Simulation summary

With revPBE+SOC, we obtain for tetragonal Sr2MgWO6 (-3% isotropic strain within the (001) plane) a calculated band gap of 3.1 eV. In the lab, unstrained Sr2MgWO6 (I4/m) shows a band gap of 3.6 eV (powder, diffuse reflectance).
With revPBE, we obtain for half-Heusler YNiBi ((001)-plane biaxial strain: +3%, cell clamped out of plane) a calculated band gap of 0.0 eV.
With WC, we obtain for an isolated sheet of HfSTe (biaxial in-plane strain ε = +1.5%) a calculated band gap of 0.3 eV.
Calculations on Mn3SnN (R-3m) (+1.5% biaxial strain in the (0001) plane) with LAK yield a calculated band gap of 0.0 eV.
With DFT-LDA, we obtain for NbW3S7Se (P3m1, #156) a calculated band gap of 0.0 eV.
With WC, we obtain for Sr2ZrSnO6 (I4/m) (-2.4% biaxial strain in the (100) plane) a calculated band gap of 4.3 eV.
Calculations on Y4Pd4AlBi (P4/m, #83) with revTPSS yield a calculated band gap of 0.0 eV.
Calculations on Rb4PtPdC4 (P-3m1) (+3% biaxial strain in the (0001) plane, other dimensions held) with DFT (PBEsol) yield a calculated band gap of 1.2 eV.
With GW (G0W0 from PBE), we obtain for CuH (P63mc) a calculated band gap of 0.9 eV.
With DFT (PBE), we obtain for K2Li3GaO4 (P21/c) (-0.8% biaxial strain in the (001) plane) a calculated band gap of 3.5 eV.
With RPBE, we obtain for Sr2TiSnO6 (I4/m, #87) (uniaxial [100] strain of +1.6%, laterally clamped) a calculated band gap of 3.0 eV.
Calculations on Co2NF (R3m, #160) with r2SCAN+rVV10 yield a calculated band gap of 0.0 eV.
Calculations on Mn6RuPtC2 (P4/mmm, #123) with DFT (PBE) (remark: doubtful) yield a calculated band gap of 0.0 eV.
With DFT (PBE), we obtain for ZrNbF6 (I4/mmm, #139) (constrained to the ZrVF6 lattice) a calculated band gap of 0.0 eV.
With DFT-LDA, we obtain for cubic PdSe2 (+0.75% isotropic strain within the (110) plane) a calculated band gap of 0.0 eV. As measured, unstrained PdSe2 (layered pentagonal, Pbca) has a band gap of 0.5 eV (optical transmission and reflection).
With revPBE, we obtain for SiNb2N3 (P-3m1) a calculated band gap of 0.0 eV.